DFT results

At the r2SCAN+U level, LiCoMnO4 (space group P4_122, no. 91) shows an average volume per atom of 9.3 Å3/atom. At the r2SCAN meta-GGA level, GdNi2Ge2 (space group I4/mmm) shows an average volume per atom of 16.1 Å3/atom. At the HSE06 hybrid DFT level, Rb2TlInF6 (space group Fm-3m) shows an average volume per atom of 21.0 Å3/atom. According to r2SCAN meta-GGA, Mg5Tl (space group Cm, no. 8) has an average volume per atom of 23.2 Å3/atom. According to r2SCAN meta-GGA, IrS2 (space group Pnma) has an average volume per atom of 16.8 Å3/atom. Experiment gives it a volume of 16.54 Å³/atom (diffraction). At the r2SCAN+U level, Ca2MnCrO6 (space group C2/m) shows an average volume per atom of 10.4 Å3/atom. According to r2SCAN+U, MgMnAl2O6 (space group R3, no. 146) has an average volume per atom of 9.0 Å3/atom. According to DFT (PBE), K2AuAs (space group Cmcm) has an average volume per atom of 30.8 Å3/atom. At the r2SCAN meta-GGA level, AgCuSe (space group P4/nmm, no. 129) shows an average volume per atom of 17.6 Å3/atom. When AgCuSe (Pmmn) is measured, the volume is 17.57 Å³/atom (diffraction). At the r2SCAN+U level, Na4FeO2Cl3 (space group P2/m, no. 10) shows an average volume per atom of 21.4 Å3/atom. At the r2SCAN+rVV10 level, TlMg2Br6 (space group P-1) shows an average volume per atom of 28.9 Å3/atom. At the DFT (PBE) level, AgMnF4 (space group P-1, no. 2) shows an average volume per atom of 15.7 Å3/atom. According to optB86b-vdW, PbAu2S2 (space group C2/c, no. 15) has an average volume per atom of 24.3 Å3/atom. At the r2SCAN0 level, cubic perovskite RbMgF3 (space group Pm-3m) shows an average volume per atom of 13.1 Å3/atom. According to r2SCAN meta-GGA, ZnIr(CN)2 (space group Cmcm) has an average volume per atom of 15.9 Å3/atom. According to r2SCAN+rVV10, scheelite-type ThGeO4 has an average volume per atom of 12.7 Å3/atom. Experimentally, ThGeO4 (I41/amd) has a volume of 14.24 Å³/atom (diffraction). At the r2SCAN meta-GGA level, ScAgSn (space group Pnma, no. 62) (spin polarization neglected) shows an average volume per atom of 21.4 Å3/atom. In experiments on ScAgSn (P-62m), the volume is 20.94 Å³/atom (293 K, diffraction). According to r2SCAN meta-GGA, Cs2TlAgBr6 (space group Fm-3m, no. 225) has an average volume per atom of 34.7 Å3/atom. According to r2SCAN+rVV10, K2CuAuCl6 (space group P2_1, no. 4) has an average volume per atom of 24.6 Å3/atom. At the r2SCAN+U level, MgBe2(PO4)2 (space group C2) shows an average volume per atom of 10.3 Å3/atom. According to r2SCAN meta-GGA, Ca3La2Ge3 (space group P6_3/mcm, no. 193) has an average volume per atom of 30.0 Å3/atom. At the r2SCAN meta-GGA level, Hf2Ga3 (space group Fdd2, no. 43) shows an average volume per atom of 17.4 Å3/atom. In the lab, Hf2Ga3 (Fdd2) shows a volume of 17.53 Å³/atom (diffraction). According to r2SCAN meta-GGA, La2ThFeSb6 (space group C2, no. 5) has an average volume per atom of 29.0 Å3/atom. At the r2SCAN meta-GGA level, Ca2Pb (space group Pnma) shows an average volume per atom of 32.6 Å3/atom.